Simulation summary

SrBi₂O₆ (P3̄1m), O-site Cl (Cl_O), 1-in-18 replacement
functional: PBEsol
substitution energy: 0.85 eV

YB6 (Pm-3m), neutral C interstitial, 28-atom cell
functional: LAK
electronic density of states near the Fermi level (within about 0.4 eV): 0.093 states/eV per atom

(010)-oriented Mg₃ZnO₄ surface (C2/m), 7.6 Å thick
functional: PBE
specific surface energy: 1.94 J/m^2

CdPSe₃ (R3̄)
functional: rVV10
arithmetic mean of the Voigt and Reuss shear moduli: 15.52 GPa
aggregate Young's modulus Y (VRH): 39.78 GPa
single-crystal elastic constant C11: 77.13 GPa
single-crystal elastic constant C12: 30.25 GPa
single-crystal elastic constant C13: 13.38 GPa
single-crystal elastic constant C33: 34.24 GPa

(110)-oriented Cd₂SSe surface (P4/mmm), 5.5 Å thick
functional: MACE-MPA-0 (machine-learned potential)
specific surface energy: 0.21 J/m^2

Nb₇MoN₈ (Pmm2), neutral Nb vacancy (V_Nb) (site 2 of 5), 32-atom supercell, elemental reference states
functional: PET-MAD-S 1.6 (machine-learned potential)
E_form: 1.89 eV

WMoSe₂Te₂ (Pm), atomically thin sheet, 1 layer thick
functional: PBEsol
electron affinity (EA): 3.69 eV

Ba2HgZnO4 (P4/mmm), neutral O vacancy (6-fold site), under +2% of biaxial strain in the (001) plane (on the ordered crystal's own axes), 32-atom cell, from the pure elements
functional: PBE
E_form: 3.24 eV

(101̄0)-oriented NbC surface (P6₃/mmc), 9.6 Å thick
functional: PBE
mean nearest-neighbour distance: 2.111 Å
film thickness (nucleus to nucleus): 7.583 Å
min. internuclear distance: 2.055 Å

In2Al2As3P (Fmm2), neutral P vacancy, 40-atom cell, from the pure elements
functional: PET-OMAD-S (machine-learned potential)
E_form: 2.65 eV

PbBr₂ (Cmce), atomically thin sheet, 1 layer thick
functional: HSE06@PBE
valence band maximum below the vacuum level: 7.62 eV

half-Heusler ScAuSn (F4̄3m)
functional: PBEsol
volume per atom: 22.1 Å3/atom
expt.: volume = 22.04 Å³/atom (diffraction)

In4TeSe2S (Cm), sheet, 2 layers
functional: r²SCAN
remark: doubtful
valence band maximum below the vacuum level: 5.58 eV

MoWO₆ (P4mm)
functional: LDA
remark: doubtful: the cell and its end members may not have kept one structure
mixing energy relative to WO₃ and MoO₃ in the P4/nmm structure: 3.101 meV atom⁻¹

TiSi2-type TiGe₂
functional: PBE
volume per atom: 16.4 Å3/atom
expt.: volume = 15.97 Å³/atom (diffraction)

TiTaGe₂Si₂ (C2)
functional: rev-vdW-DF2
electronic density of states near the Fermi level (within about 0.2 eV): 0.303 states/eV per atom

MgHfB₄ (Pmmm), Mg-site Ag (Ag_Mg), 1-in-4 replacement
functional: r²SCAN
electronic density of states near the Fermi level (within about 0.4 eV): 0.204 states/eV per atom

Ir₂AlGa (P4/mmm)
functional: PET-OMAD-S (machine-learned potential)
maximum zone-centre phonon frequency ω_max of the modelled cell: 322.4 cm^-1

InGaS₂ (R3m)
functional: PET-OMAD-S+D3(BJ) (machine-learned potential)
single-crystal elastic constant C44: 15.89 GPa

Na₂Cu₂TeO₆ (C2/m), neutral H interstitial (Hᵢ), 33-atom supercell, elemental reference states
functional: r²SCAN
remark: doubtful: it includes the strain energy of another functional's geometry
E_form: 0.07 eV

YAuMg (P6̄2m)
functional: PBEsol
electronic density of states near the Fermi level (within about 0.4 eV): 0.799 states/eV per atom

Bi₂SbAsS₄I₄ (Pm)
functional: PBE+D3(BJ)
average distance from Sb to its 3 nearest neighbors: 2.638 Å
average distance from As to its 3 nearest neighbors: 2.473 Å

Al3GaSb4 (P-43m), neutral Sb-on-Al antisite, 32-atom cell, from the pure elements
functional: PBE
remark: doubtful: it includes the strain energy of another functional's geometry
E_form: 2.07 eV

Li₅TiP₃ (P1̄), neutral Ti vacancy (V_Ti), 36-atom simulation cell
functional: MS2
remark: doubtful: the moment doesn't fit the electron count, so bands are partly filled on this k-mesh
calculated widest band gap in the vicinity of the Fermi level: 0.916 eV
calculated HOMO-LUMO gap: 0.000 eV